With LAK, we obtain for a (112̄0) slab of TlBiSe₂ (R3̄m) (10.8 Å film) a calculated band gap of 0.40 eV.
With DFT (LDA), we obtain for hexagonal Rb₃As a calculated band gap of 0.00 eV.
Measurements on Ca2ZnN2 (I4/mmm) find a band gap of 1.6 eV (crystalline Ca2ZnN2, powder). Calculations on Ca₂ZnN₂ (I4/mmm) with DFT-PBEsol yield a calculated band gap of 0.67 eV.
In the lab, bulk SiO2 (amorphous) shows a band gap of 9.1 eV. With HSE06@PBE, we obtain for a (001) slab of moganite (SiO₂) (C2/c) (10.3 Å film) a calculated band gap of 3.88 eV.
Calculations on GeSc₂SeS₃ (Imm2) with DFT-PBEsol yield a calculated band gap of 0.17 eV.
Calculations on a (112̄0) slab of In₂Ga₂P₃As (R3m) (10.2 Å film) with DFT-HSE06 yield a calculated band gap of 1.61 eV.
Calculations on an atomically thin sheet of SnGeSe₄ (P2/m) (3 layers) with PBE+D3(BJ) yield a calculated band gap of 0.00 eV.
With HSE06@PBE, we obtain for a (101̄0) slab of GaNbC₂ (P6₃mc) (5.9 Å film) a calculated band gap of 0.58 eV.
In the lab, bulk NiAl (CsCl structure, Pm-3m) shows a band gap of 0 eV (metallic, no gap). With optB88-vdW, we obtain for a (110) slab of CsCl-type NiAl (4.1 Å film) a calculated band gap of 0.00 eV.
Calculations on a (112̄0) slab of CdHgTe₂ (R3m) (6.9 Å film) with DFT-HSE06 yield a calculated band gap of 1.75 eV.
In experiments on WS2 (R3m), the optical gap is 2.07 eV (3R). Calculations on 3R-WS2 (R3m) with DFT-HSE06 yield a calculated band gap of 1.46 eV.
As measured, bulk TaNO (P21/c) has a band gap of 2.4 eV. Calculations on the (001) surface of β-TaNO (P21/c) (10.2 Å film) with DFT-PBE yield a calculated band gap of 1.85 eV.